First-principles data

crystal, symmetry, functional, result, expt.
CsAuSe, "Cmcm, No. 63", HSE06, volume 38.4 Å³/atom, volume 35.34 Å³/atom (diffraction)
BaSc₂O₄, "Cmcm, No. 63", HSE06, calculated least direct gap 4.22 eV, -
Tc₃S₂Br₅, "R3, No. 146", HSE06, calculated band gap 1.95 eV, -
CaFe₂Se₄, "C2/c, No. 15", r2SCAN, calculated least direct gap 0.85 eV, -
rocksalt calcium telluride, -, HSEsol, calculated band gap 2.18 eV, optical gap 4.1 eV
MnAu₂, "I4/mmm, No. 139", r2SCAN, largest atomic moment 4.15 μB; magnetisation 0.98 T; size of the spin polarisation at Fermi level 14 %, "ordered moment 3 μB (CaC2 type, for Mn), saturation moment per atom 1.16 μB (in a saturating field, field-induced ferromagnetic state, above 20 kOe)"
delafossite copper indium oxide, -, r2SCAN, density 6.39 g/cm³; energy above competing phases 17 meV/atom; cohesive energy 4.32 eV/atom, -
Cu₂VO₄, "I4₁/amd, No. 141", r2SCAN, volume 11.2 Å³/atom, -
L21 Rh₂ZrSn, -, PBE, density 9.92 g/cm³; energy above competing phases -47 meV/atom; cohesive energy 5.94 eV/atom; states at Fermi level 0.90 per eV per atom, -
α-lanthanum disulfide, -, HSE06, calculated band gap 1.14 eV, -
Co₃PtO₆, "R3, No. 146", r2SCAN, formation energy -1.03 eV/atom, -
CaAu2O4, I41/a, HSE06, calculated band gap 3.36 eV, -